La4FeRu3Si4 (I-42m) by MS2 (remark: doubtful: it includes the strain energy of another functional's geometry) => formation energy per atom -0.66 eV atom⁻¹
MgCoO2 (Pmn21) by r2SCAN+rVV10 (remark: not the ground state; doubtful: it includes the strain energy of another functional's geometry) => formation energy per atom -1.95 eV atom⁻¹
Ga3Al3NSb5 (P3m1) by PET-OMAD-S (machine-learned potential) => formation energy per atom 0.01 eV atom⁻¹
Pb2Zn3SeTe4 (Imm2) by PET-MAD-S 1.6 (machine-learned potential) => formation energy per atom -0.46 eV atom⁻¹
IrRhCo2 (P3m1) by GGA-PBEsol => formation energy per atom 0.06 eV atom⁻¹
MoSTe (R3m) by optB88-vdW => formation energy per atom -0.58 eV atom⁻¹
Pd4Co2Si3 (Amm2) by GGA-PBE (remark: doubtful: it includes the strain energy of another functional's geometry) => formation energy per atom -0.53 eV atom⁻¹
Pb2GaSbO6 (P4/mmm) by GGA-PBE => formation energy per atom -1.34 eV atom⁻¹
AgP2VSe6 (C2) by MACE-MPA-0 (machine-learned potential) (remark: doubtful: it includes the strain energy of another functional's geometry) => formation energy per atom -0.27 eV atom⁻¹
spinel ZnSc2O4 by GGA-PBEsol => formation energy per atom -2.98 eV atom⁻¹
BaPbTi2O6 (R3m) by GGA-PBE => formation energy per atom -2.70 eV atom⁻¹
K3Mo2O7Br (P63/mmc) by AM05 (remark: doubtful: it includes the strain energy of another functional's geometry) => formation energy per atom -2.06 eV atom⁻¹
Mg3Zn4O7 (R3m) by GGA-PBE => formation energy per atom -1.95 eV atom⁻¹
In3P2As (Cm), Cm order with 50% unlike pairs by rSCAN (remark: doubtful: it includes the strain energy of another functional's geometry) => formation energy per atom -0.38 eV atom⁻¹
TiV2NbO8 (Cmm2) by SCAN (remark: doubtful: it includes the strain energy of another functional's geometry) => formation energy per atom -2.89 eV atom⁻¹
Pb3HfTi2O9 (Cmmm) by MACE-MPA-0 (machine-learned potential) => formation energy per atom -2.52 eV atom⁻¹
BaAl2TiO6 (P4/mmm) by vdW-DF-C09 => formation energy per atom -2.92 eV atom⁻¹
ordered AlIn0.5Ga0.5Se3 (R3) by GGA-PBE => formation energy per atom -0.59 eV atom⁻¹
Pb3TiZr2O9 (Cmmm) by MACE-MPA-0 (machine-learned potential) => formation energy per atom -2.52 eV atom⁻¹
ZnSnPBi (I212121) by GGA-PBE (remark: doubtful: it includes the strain energy of another functional's geometry) => formation energy per atom 0.00 eV atom⁻¹
Ca3ZnO4 (Pmm2) by GGA-PBEsol => formation energy per atom -2.54 eV atom⁻¹
SmB5P (P4mm) by MACE-MPA-0 (machine-learned potential) => formation energy per atom -0.34 eV atom⁻¹
La2LuAlO6 (R-3) by SevenNet-l3i5 (machine-learned potential) => formation energy per atom -3.39 eV atom⁻¹
ordered Al0.5Ga1.5O3 (R3) by GGA-PBEsol (remark: doubtful: it includes the strain energy of another functional's geometry) => formation energy per atom -2.25 eV atom⁻¹
ZrSi5N8 (R-3m) by WC (remark: doubtful: it includes the strain energy of another functional's geometry) => formation energy per atom -1.01 eV atom⁻¹
TaSnSe4 (P2/m) by r2SCAN+rVV10 (remark: doubtful: it includes the strain energy of another functional's geometry) => formation energy per atom -0.64 eV atom⁻¹
ordered PbGe0.5Sn0.5 (P3m1) by PET-MAD-S 1.6 (machine-learned potential) => formation energy per atom 0.18 eV atom⁻¹
Pd2InBi (Pmn21) by MS2 (remark: doubtful: it includes the strain energy of another functional's geometry) => formation energy per atom -0.42 eV atom⁻¹
InGa3Al2N6 (P3m1) by r²SCAN (remark: doubtful: it includes the strain energy of another functional's geometry) => formation energy per atom -0.78 eV atom⁻¹
YTaO4 (P-4m2) by LDA (remark: doubtful: it includes the strain energy of another functional's geometry) => formation energy per atom -3.46 eV atom⁻¹; vs experiment: YTaO4 (M' monoclinic, P2/c): formation enthalpy = -2067 kJ/mol (powder, 298 K, oxide melt solution calorimetry with literature oxide enthalpies)
YInO3 (R3c) by r2SCAN+rVV10 (remark: doubtful: it includes the strain energy of another functional's geometry) => formation energy per atom -2.92 eV atom⁻¹
Y4N3F3 (C2) by GGA-PBEsol => formation energy per atom -2.54 eV atom⁻¹